crystal; symmetry; case; theory; remark; result; experiment
monoclinic Pb5SrTe6; C2/m; external pressure of 3 GPa; DFT-PBEsol; -; cell volume per atom 32.0 Å³/atom; -
hexagonal CuIn3Sc3Si2; P-62m; -; DFT-PBEsol; -; cell volume per atom 18.7 Å³/atom; -
TaSi2; Fddd; +6.75% shear strain between [100] and [001]; DFT-r2SCAN; -; "average DOS within approximately ±0.2 eV of the Fermi level 0.261 states/eV per atom; total energy per atom referenced to zero strain 30.93 meV atom⁻¹; stress in shear 9.875 GPa"; -
CrB-type VB; Cmcm; +2.4% biaxial strain in the (100) plane; DFT-PBEsol; without LO-TO splitting; highest phonon wavenumber at q = 0 (without LO–TO splitting) 738 cm-1; -
monoclinic KNaNb2O6 (sodium potassium niobate); Pm; -; DFT-r2SCAN; without LO-TO splitting; highest phonon wavenumber at q = 0 (without LO–TO splitting) 862 cm-1; -
rhombohedral Cd4S4SeZn; R3m; ε_biax = +1.2% in the (0001) plane; DFT-PBEsol; -; "total energy per atom referenced to zero strain 2.234 meV atom⁻¹; mean in-plane stress σ∥ (positive = tensile) 1.224 GPa"; -
Zn2STe; I-42d; -; DFT-HSE06; -; cell volume per atom 24.1 Å³/atom; -
orthorhombic Al5N3O3; Pmm2; -; DFT (LDA); -; cell volume per atom 11.1 Å³/atom; -
monoclinic ordered Sr0.2Ca0.8S; C2/m; -; DFT-PBEsol; doubtful; conduction-band effective mass 0.40 m_e; -
orthorhombic FeTi3; Immm; -; r²SCAN+rVV10; -; cell volume per atom 14.7 Å³/atom; -
tetragonal HfMgN2; I4_1/amd; -; AM05; doubtful: it includes the strain energy of another functional's geometry; E_f -1.67 eV per atom; -
IrCuZn4Si2; P-6m2; -; DFT-r2SCAN; -; cell volume per atom 14.3 Å³/atom; -
ZrTi2B6; R-3m; on the lattice of Ti2GaB6; DFT-r2SCAN; -; wavenumber of the lowest-lying optical phonon at the Brillouin zone centre (negative if imaginary) 296.9 cm-1; -
tetragonal MnNa2Se4Sn; I-4; -; DFT-PBEsol; -; net magnetization 0.00 μ_B/atom; -
orthorhombic Cl3F; Cmc2_1; external pressure of 4 GPa; DFT (LDA); -; cell volume per atom 17.3 Å³/atom; -
monoclinic Br8MgPb2Zn; C2/m; -; PET-MAD-S 1.6+D3(BJ) (machine-learned potential); without LO-TO splitting; highest phonon wavenumber at q = 0 (without LO–TO splitting) 228 cm-1; -
cubic PRuV; F-43m; using the VRuAs cell parameters; WC; doubtful: the gap is so narrow that the bands may be crossed or inverted; theoretical band gap 0.13 eV; -
orthorhombic Al2GaN3; Immm; -; DSH; -; theoretical band gap 4.77 eV; Al2GaN3 (alloy, P63mc): band gap 4.87 eV (film, optical transmittance and reflectance)
CsRbPbZn2S4; Cm; -; DFT-r2SCAN; -; "ρ 4.648 g/cm^3; mean distance to the closest neighbouring atom 2.641 Å; length of lattice vector a 15.91 Å; lattice constant b 4.073 Å; cell length c 8.050 Å; conventional unit-cell parameter β 110.4 deg"; -
rhombohedral BaRh2Sn; R-3m; [0001] axis strained uniaxially by +0.75%; DFT-PBEsol; -; cell volume per atom 24.7 Å³/atom; -
monoclinic silver(I) carbonate; -; ε_biax = -0.75% in the (010) plane; PET-OMat-S+D3(BJ) (machine-learned potential); -; wavenumber of the lowest-lying optical phonon at the Brillouin zone centre (negative if imaginary) 20.38 cm-1; -
tetragonal CuHfPdSn2; I-4m2; -; DFT-r2SCAN; -; cell volume per atom 19.3 Å³/atom; -
rhombohedral Al6As3GaP4; R3m; ε_biax = -1% in the (11-20) plane; GFN1-xTB (tight binding); -; "total energy per atom referenced to zero strain 1.829 meV atom⁻¹; mean in-plane stress σ∥ (positive = tensile) -1.364 GPa"; -
tetragonal AsLaRh; I4_1md; -; DFT-HSE06; -; theoretical band gap 0.00 eV; -
rhombohedral AsB5PSb3; R3m; ε_biax = -0.75% in the (10-10) plane; DFT-HSE06; -; "theoretical Eg (direct) 1.748 eV; total energy per atom referenced to zero strain 1.748 meV atom⁻¹; mean in-plane stress σ∥ (positive = tensile) -2.405 GPa"; -
monoclinic AgMgO6Se2; C2/m; -; DFT-r2SCAN; -; "length of lattice vector a 8.337 Å; lattice constant b 5.442 Å; cell length c 6.479 Å; ρ 4.374 g/cm^3; mean distance to the closest neighbouring atom 1.768 Å; conventional unit-cell parameter β 94.11 deg"; -
tetragonal barium dioxide; I4/mmm; [001] axis strained uniaxially by +0.75%; r²SCAN+D3(BJ)-ATM; without LO-TO splitting; highest phonon wavenumber at q = 0 (without LO–TO splitting) 905 cm-1; unstrained BaO2 (I4/mmm): highest zone-centre phonon 843 cm⁻¹ (powder, Raman)
monoclinic H2Se3TeY2; Pm; -; HSE06+D3; -; cell volume per atom 26.1 Å³/atom; -
cubic H6IrNaSr; F-43m; -; DFT-r2SCAN; -; static dielectric constant κ 7.9; -
monoclinic CsKLi2Se4Zr; P2; -; DFT-r2SCAN; -; "length of lattice vector a 6.338 Å; lattice constant b 6.304 Å; cell length c 7.521 Å; ρ 3.527 g/cm^3; mean distance to the closest neighbouring atom 2.793 Å; conventional unit-cell parameter β 111.7 deg"; -
tetragonal AlCu2InTe4; I-4; -; DFT-PBEsol; -; bulk modulus B 54 GPa; -
monoclinic MnTa2; P2_1/m; -; HISS; -; bulk modulus B 218 GPa; -